Calculated properties

MACE-MPA-0 (machine-learned potential) gives La4Sn2O [I4/mmm, No. 139] a formation energy of -1.38 eV/atom. DFT (PBEsol) predicts that CoCu3Al4 [P4/mmm, No. 123] has a volume of 12.4 Å³/atom. evGW@r²SCAN predicts that CdGaAlSe2TeS [P1, No. 1] has a theoretical band gap of 2.86 eV. MACE-MPA-0+D3(BJ) (machine-learned potential) gives RbGaHf2O6 [P4/mmm, No. 123] ((110) in-plane biaxial strain of +4.5%) an energy relative to the unstrained cell of 47.76 meV/atom and a mean in-plane stress, positive in tension of 10.62 GPa. HSE12 gives Ti5Se4 [I4/m] (at 5 GPa) a density of states within about 0.2 eV of the Fermi level of 0.459 states/eV per atom. r²SCAN+D3(BJ) predicts that tungsten dioxide [Fm-3m, No. 225] has a volume of 9.9 Å³/atom. As measured, WO2 (P21/c) has a volume of 11.09 Å³/atom (diffraction). TM gives FeB-type TiSi [Pnma] a density of states within about 0.2 eV of the Fermi level of 0.294 states/eV per atom. MACE-MPA-0 (machine-learned potential) gives Fe2AsCl [R3m, No. 160] a shear modulus (Hill average) of 26.69 GPa, a Young's modulus (Hill average) of 69.19 GPa, an elastic constant C11 of 71.78 GPa, an elastic constant C12 of 32.59 GPa, an elastic constant C13 of 39.96 GPa and an elastic constant C33 of 188.2 GPa. HSE06 hybrid DFT gives Cu2ZnO4 [Fd-3m] a largest spin moment on one atom of 1.009 μB. r2SCAN meta-GGA predicts that NbCrN [P4/nmm, No. 129] has a bulk modulus of 299 GPa. PET-OMat-S (machine-learned potential) predicts that ZrTiNi2Au2Al2 [P3m1, No. 156] has a bulk modulus of 138 GPa. DFT-LDA predicts that H2InCl5 [P1] has an electron effective mass of 0.86 m_e. mBJ predicts that RbSeO2F [P21/m, No. 11] (remark: doubtful) has a hole mass (harmonic mean over directions) of 4.746 m_e. r2SCAN meta-GGA predicts that La5ScSb6 [C2/m, No. 12] has a density of states within about 0.4 eV of the Fermi level of 0.133 states/eV per atom. PBEsol+DMFT predicts that Nb3C4 [Immm, No. 71] has a largest lasting moment of a d shell in the paramagnet of 0.059 μB, a largest instantaneous moment of a d shell of 1.664 μB and a mass enhancement of the quasiparticles of 1.054. DFT (PBEsol) gives KIn2TiCl6 [R3, No. 146] (-3% strain applied along the [1-100] axis) a magnetic moment of 0.10 μB/atom. SevenNet-0 (machine-learned potential) gives BaEuAg2Cu2Ge4 [C222, No. 21] a lowest optical phonon at the zone centre (negative if imaginary) of 19.74 cm⁻¹. MACE-MPA-0 (machine-learned potential) predicts that Al5PBi2Sb2 [I-4m2, No. 119] has a shear modulus (Hill average) of 21.81 GPa, a Young's modulus (Hill average) of 57.96 GPa, an elastic constant C11 of 85.75 GPa, an elastic constant C12 of 32.76 GPa, an elastic constant C13 of 48.11 GPa and an elastic constant C33 of 78.63 GPa. MACE-MPA-0 (machine-learned potential) predicts that Ti4MnAu3 [P4/mmm] has a volume of 16.2 Å³/atom. SevenNet-0 (machine-learned potential) gives Pd4CoNiIn6 [I4/mmm, No. 139] a lowest optical phonon at the zone centre (negative if imaginary) of 39.30 cm⁻¹. r²SCAN+rVV10 gives carbon dioxide [P42/mnm, No. 136] (external pressure of 4 GPa) (remark: doubtful) a change in volume of -17.44 %. rVV10 predicts that C26H8F4N4S2 [P21/c] (remark: doubtful: the gap is so narrow that the bands may be inverted) has an electron effective mass of 1.77 m_e. DFT (PBEsol) gives In4SeS [R-3m, No. 166] (external pressure of 1 GPa) a density of states within about 0.4 eV of the Fermi level of 0.357 states/eV per atom. r2SCAN meta-GGA gives SrMg2Ir4Si4 [I-42m, No. 121] (external pressure of 2.5 GPa) a change in volume of -1.612 %.